First-principles data

Crystal; Symmetry; Case; Functional; Remark; Average volume per atom [Å^3/atom]; expt.
ordered W₀.₇₅Mo₀.₂₅Se₂; No. 187; at 8 GPa; PBE+D3(BJ); -; 17.9; -
RbN₂; No. 139; (100)-plane biaxial strain: +1.5%; LDA; -; 19.5; -
LiAg2H6; P321; -1.5% biaxial strain in the (10-10) plane; LDA; -; 8.4; -
ordered Sc₀.₅Ga₀.₅N; No. 141; -; GGA-PBEsol; -; 10.4; -
B1 AlAs; -; -; GGA-PBEsol; -; 18.1; AlAs (F-43m): volume 22.67 Å³/atom (diffraction)
ordered Ba₀.₅Sr₀.₅TiO₃; No. 8; -; rigid-ion Morse (force field); doubtful; 12.4; -
SrAl₂ZrO₆; No. 123; at 6 GPa; SevenNet-0 (machine-learned potential); -; 10.1; -
BaSb₂; No. 11; -; PET-OMat-S (machine-learned potential); -; 36.4; -